First-principles data

We ran DFT (PBE) on trigonal ZnCdCaS<sub>3</sub> (P3m1) (-1% biaxial strain in the (0001) plane) and found that its lowest optical phonon frequency at Γ (imaginary shown as negative) is 29.23 1/cm, its direction-averaged optical dielectric constant is 5.236 and its mean long-wavelength refractive index is 2.288.

We ran DFT (PBEsol) on orthorhombic NiPt<sub>2</sub>Fe (Pmmm) (-2.4% uniaxial strain along [001]) and found that its cell volume per atom is 13 Å³/atom.

When orthorhombic ordered Mg<sub>0.75</sub>Zn<sub>0.25</sub>O (Cmmm) (-0.8% uniaxial strain along [010]) is calculated with rigid-ion Morse (force field), the lowest optical phonon frequency at Γ (imaginary shown as negative) is 166.8 1/cm.

When Ti3Co3GeSi2 (P-62m) (at 6 GPa) is calculated with DFT-LDA, the theoretical band gap E<sub>g</sub> is 0.0 eV.

We ran DFT-LDA on trigonal PTaC<sub>2</sub> (P3m1) (remark: doubtful: it includes the strain energy of another functional's geometry) and found that its ΔH<sub>f</sub> is 0.5 eV/atom.

We ran PET-MAD-S 1.6 (machine-learned potential) on hexagonal Sc<sub>2</sub>NF<sub>2</sub>Br (P-6m2) and found that its bulk modulus K is 106 GPa.

We ran SCAN on Si (Pm-3m) and found that its cell volume per atom is 16 Å³/atom. When Si (Fd-3m) is measured, the volume is 20.02 Å³/atom (diffraction).

When cubic CdTe (+0.8% uniaxial strain along [001]) is calculated with DFT (PBE), the calculated density is 5.547 g/cm³, the mean nearest-neighbour distance is 2.858 angstrom, the minimum first-shell coordination distance d<sub>min</sub> of Te is 2.858 angstrom, the maximum first-shell bond length around tellurium is 2.858 angstrom and the average lateral strain is -0.310 %. Experimentally, unstrained CdTe (zincblende, F-43m) has a density of 5.854 g/cm³.

When zinc-blende GaN (F-43m) is calculated with PET-OMat-S (machine-learned potential), the bulk modulus K is 165 GPa. Measurements on GaN (hexagonal, P63mc) find a bulk modulus of 188 GPa.

We ran MACE-MPA-0 (machine-learned potential) on tetragonal AuO<sub>2</sub> (P4<sub>2</sub>/mnm) (remark: doubtful: it includes the strain energy of another functional's geometry) and found that its ΔH<sub>f</sub> is 0.0 eV/atom.

When Sc2Al2C2Sn (R3m) is calculated with DFT (PBEsol), the calculated density is 3.974 g/cm³, the mean nearest-neighbour distance is 2.210 angstrom, the length of lattice vector a is 3.534 angstrom, the cell length c is 33.22 angstrom and the average Sn-site bond length (first coordination sphere) is 2.667 angstrom.

When hexagonal Mo<sub>2</sub>ZrN<sub>3</sub> (P6<sub>3</sub>22) (+2.4% biaxial strain in the (11-20) plane) is calculated with RPBE, the average DOS within approximately ±0.4 eV of the Fermi level is 0.395 states/eV per atom.

We ran PBE+D3(BJ) on Zr2N2ClBr (Pmm2) (+0.8% biaxial strain in the (001) plane) and found that its cell volume per atom is 21 Å³/atom.

We ran DFT (PBEsol) on tetragonal NbTiPb<sub>2</sub>O<sub>6</sub> (P4/mmm) (+3% shear strain between [100] and [001]) and found that its theoretical band gap E<sub>g</sub> is 0.0 eV.

We ran DFT-LDA on orthorhombic Cu<sub>2</sub>CsBr<sub>3</sub> (Cmcm) (at 1 GPa) and found that its cell volume per atom is 25 Å³/atom. As measured, Cu2CsBr3 (Cmcm) at ambient pressure has a volume of 29.52 Å³/atom (diffraction).

We ran DFT (PBEsol) on wurtzite ZnO and found that its Debye temperature Θ<sub>D</sub> from the average sound velocity is 393.6 K. In the lab, it shows a Debye temperature of 400 K (wurtzite, 300 K).

We ran r2SCAN+rVV10 on IrPt2Ni5Si8 (Pm) (-2.4% biaxial strain in the (001) plane) and found that its cell volume per atom is 13 Å³/atom.

When rhombohedral NiCo<sub>4</sub>Fe<sub>5</sub> (R-3m) (+1.5% biaxial strain in the (0001) plane) is calculated with DFT (PBEsol), the out-of-plane strain normal to (0001) is -0.816 %.

We ran DFT (PBE) on Li2ZrF6 (P-31m) and found that its cell volume per atom is 12 Å³/atom. Measurements on it find a volume of 11.12 Å³/atom (diffraction).

When trigonal AlScInN<sub>3</sub> (P3m1) is calculated with PET-MAD-S 1.6 (machine-learned potential), the ΔH<sub>f</sub> is -1.1 eV/atom.

When a sheet of CdI<sub>2</sub> is calculated with PET-MAD-S 1.6 (machine-learned potential) (remark: without LO-TO splitting), the highest phonon wavenumber at q = 0 (without LO–TO splitting) is 144 1/cm.

We ran r2SCAN meta-GGA on β-MgH<sub>2</sub> (Pa-3) and found that its lowest optical phonon frequency at Γ (imaginary shown as negative) is 154.0 1/cm, its direction-averaged optical dielectric constant is 4.117, its mean long-wavelength refractive index is 2.029 and its birefringence (n<sub>e</sub> − n<sub>o</sub>) is 0.000. In the lab, MgH2 (alpha, rutile type, P42/mnm) shows a refractive index of 1.95 (at 589.3 nm, in the basal plane, optical measurement).

We ran GW (G₀W₀@PBE) on CaF2 (Fm-3m) and found that its theoretical minimum direct band gap is 10.90 eV. Measurements on CaF2 (Fm-3m) find a smallest direct gap of 11.7 eV (fluorite, single crystal, Γ15-Γ1 interband transition, above exciton peak, reflection spectra).

When tetragonal AlNdGe (I4<sub>1</sub>md) is calculated with DFT (PBE), the calculated density is 5.898 g/cm³, the mean nearest-neighbour distance is 2.727 angstrom, the length of lattice vector a is 4.313 angstrom, the cell length c is 14.76 angstrom and the average distance from the Nd site to its 12 nearest neighbors is 3.283 angstrom. Measurements on it find a = 4.231, c = 14.636 Å (tetragonal LaPtSi type, 173 K, single crystal x-ray diffraction).